Simulation summary

Formula	Symmetry	Theory	Remark	Bulk modulus B_0 [GPa]	lab value
monoclinic Sb4SeS3Te2	Pm, No. 6	PET-OMat-S+D3(BJ) (machine-learned potential)	-	30	-
tetragonal PdNiAu2	P4/mmm, No. 123	DFT (PBE)	-	156	-
Th4As3P	Im-3m	DFT (PBEsol)	-	108	-
PtNi6	C2/m	MEAM (force field)	-	198	-
trigonal WMoN2	P3m1, No. 156	MACE-MPA-0 (machine-learned potential)	-	203	-
pyrite-type SnO2	Pa-3	DFT (PBEsol)	-	212	bulk modulus 246 GPa (powder, multi-anvil X-ray diffraction)
Co2Cr3FeO8	R-3m	rigid-ion Morse (force field)	not the ground state	180	-
NbNiAl2	I-4m2	MACE-MPA-0 (machine-learned potential)	-	148	-
orthorhombic In2Ga2AlP5	Imm2, No. 44	PET-OMat-S (machine-learned potential)	-	70	-
low-cristobalite AlPO4	C2221	MACE-MPA-0 (machine-learned potential)	-	15	AlPO4 (α-quartz type, P3121): bulk modulus 29.3 GPa (298 K, adiabatic, Hill average from single-crystal constants, ultrasonic pulse)
Ba2SrPt3Sb3	R32	DFT (PBEsol)	-	66	-
cubic SnSi3C4	P-43m, No. 215	DFT (PBEsol)	-	196	-
orthorhombic KMg2Zn2AsO3	Amm2, No. 38	SevenNet-0 (machine-learned potential)	-	58	-
cubic Cd4SeS3	P-43m, No. 215	PBE+D4	-	55	-
monoclinic Bi2Sb4Se3Te6	C2/m, No. 12	PET-OMat-S+D3(BJ) (machine-learned potential)	-	28	-
Ni2CdPb	P-6m2	PET-OMat-S (machine-learned potential)	-	93	-
monoclinic In4Al3GaP6As2	Pm, No. 6	MACE-MPA-0+D3(BJ) (machine-learned potential)	-	78	-
BaScAlB2O7	R3	DFT (PBEsol)	-	82	-
trigonal PbSn2SSe2	P-3m1, No. 164	DFT (PBEsol)	-	57	-
tetragonal ThPTe	P4/nmm, No. 129	DFT (PBEsol)	-	86	-
trigonal MnFeNi	P3m1, No. 156	SevenNet-l3i5 (machine-learned potential)	-	208	-
B3N2P	P3m1	MACE-MPA-0 (machine-learned potential)	-	260	-
monoclinic Ti4Ni4GeSi3	Pm, No. 6	PET-OMat-S (machine-learned potential)	-	163	-
monoclinic MgZnCd2O4	Pm, No. 6	DFT (PBEsol)	-	117	-